MS-PBEl run on Y7Pd2Se2(010) surface (Imm2), 22.7 Å film (remark: doubtful: it includes the strain energy of another functional's geometry) finished: surface energy σ = 1.35 J/m2
BEEF-vdW run on Ni3In (I4/mmm), (100) surface, 7.5 Å film finished: theoretical band gap = 0.00 eV; vs observed: bulk Ni3In (P63/mmc): band gap 0 eV (a metal, no gap)